First-principles data

Crystal  Symmetry  Case  Functional  Mean atomic volume [Å^3/atom]  measured
F6NaSb  Fm-3m  at a pressure of 1.5 GPa  PET-OMAD-S (machine-learned potential)  17.7  F6NaSb (Fm-3m) at ambient pressure: volume = 17.13 Å³/atom (diffraction)
zinc-blende MgSe  F-43m  -  DFT (PBEsol)  26.1  -
GeHfNi  F-43m  -2.4% (001) biaxial strain  WC  15.8  -
Al3PSb2  I-4m2  -  DFT (PBEsol)  26.1  -